Calculated properties

We ran HSE06 on CsRbS (space group #62) and found that its calculated band gap is 3.28 eV.
When CdC2O4 (space group #14) is calculated with HSE06, the calculated band gap is 5.10 eV.
When RbSiF5 (space group P21) is calculated with r²SCAN+rVV10, the calculated band gap is 8.40 eV.
When HfPt5Si (space group #123) is calculated with r2SCAN, the calculated band gap is 0.00 eV.
When NaReN2 (space group #160) is calculated with HSE06, the calculated band gap is 0.79 eV.
When LaScO3 (space group #194) is calculated with HSE06, the calculated band gap is 4.92 eV. In the lab, LaScO3 (Pnma) shows a band gap of 6.0 eV (onset of optical conductivity).
We ran r²SCAN+U on Fe2TiO5 (space group #36) and found that its calculated band gap is 2.69 eV. Experiment gives Fe2TiO5 (Cmcm) a band gap of 2.2 eV (n-type).
We ran r2SCAN on K3Er2(PO4)3 (space group #15) (remark: 4f levels left out) and found that its calculated band gap is 5.79 eV.
We ran r2SCAN on Ti5SiSb3 (space group Pnma) and found that its calculated band gap is 0.00 eV.
When Tl4Zr2Si3O12 (space group #167) is calculated with HSE06, the calculated band gap is 3.25 eV.
When Li2BaBi4O12 (space group R-3) is calculated with HSE06, the calculated band gap is 2.81 eV.
We ran HSE06 on KNaSb2F10 (space group #1) and found that its calculated band gap is 4.19 eV.
We ran HSE06 on Sc13NbGe7Se7 (space group R3) and found that its calculated band gap is 0.00 eV.
When RbBa2AsO (space group Pnma) is calculated with HSE06, the calculated band gap is 1.33 eV.
When Cs2Ge3Te4 (space group P-3) is calculated with r²SCAN+rVV10, the calculated band gap is 0.87 eV.
We ran r²SCAN+rVV10 on SrMnGe (space group #129) and found that its calculated band gap is 0.07 eV.
We ran HSE06 on MgNi2O3 (space group Fm-3m) and found that its calculated band gap is 4.28 eV.
When La2Ta3Nb3O18 (space group #174) is calculated with HSE06, the calculated band gap is 4.97 eV.
We ran HSE06 on Sr16Ti15PoO48 (space group #2) and found that its calculated band gap is 2.60 eV.
When TeO3 (space group R-3c) is calculated with DD-r²SCANH with spin-orbit coupling, the calculated band gap is 3.97 eV. In experiments on it, the band gap is 3.25 eV (VF3-type rhombohedral (phase I, beta-TeO3), powder).
We ran r2SCAN on ZnB4N4 (space group #164) and found that its calculated band gap is 0.00 eV.
We ran r²SCAN+U on RhTi23O48 (space group #8) and found that its calculated band gap is 0.58 eV.
We ran HSE06+D3 on Sn2TeBr2 (space group R-3m) and found that its calculated band gap is 1.51 eV.
We ran DD-r²SCANH with spin-orbit coupling on KLa2AgTe4 (space group #10) and found that its calculated band gap is 1.97 eV.